First-principles data

CaPt3Ga2 (P6/mmm, No. 191) | HSE12+SOC (remark: doubtful) | density of states within about 0.4 eV of the Fermi energy 0.188 states/eV per atom
Cd5S2Se3(100) slab (Imm2, No. 44), film thickness 4.2 Å | LDA | ionization potential 6.05 eV
Ag2MoBr6 (R-3, No. 148), free-standing 2D crystal, layer count 2 | optB86b-vdW+SOC | total magnetic moment per atom 0.22 μB/atom
Zr2Ta2WC5 (C2/m, No. 12) | PBEsol (remark: without LO-TO splitting) | highest-frequency Γ mode without LO–TO splitting 656 cm⁻¹
VNiSi (P3m1, No. 156) | N12 | density of states within about 0.4 eV of the Fermi energy 0.802 states/eV per atom | spin polarization near EF -1.00 % | largest local magnetic moment (spin contribution) 0.205 Bohr magnetons
Zr2InC (R-3m, No. 166), point defect Mg_In, on 1 of 7 sublattice sites | r2SCAN | density of states within about 0.4 eV of the Fermi energy 0.361 states/eV per atom
Al6Te5Se, free-standing 2D crystal | HSE06@PBE | theoretical energy gap 2.45 eV
Hf3TiNbN5 (R3m, No. 160), neutral point defect Hf_Nb, 40 atoms per supercell | r2SCAN+D3(BJ) | density of states within about 0.4 eV of the Fermi energy 0.326 states/eV per atom
PdNb2Se6 (C2/m, No. 12) | r2SCAN+rVV10 | E_form -0.81 eV atom⁻¹
MgLa2InN (P4/mmm, No. 123), point defect Cd_Mg, on 1 of 6 sublattice sites | PBEsol | energy of substitution 0.59 eV
HgTe (mercury telluride) (C2, No. 5) | PET-OMAD-S+D3(BJ) (machine-learned potential) | volume 27.7 A^3/atom; vs measured: HgTe (F-43m): volume = 34.01 Å³/atom (diffraction)
CaZn2Sb2 (P-3m1, No. 164) | LDA | density of states within about 0.2 eV of the Fermi energy 0.045 states/eV per atom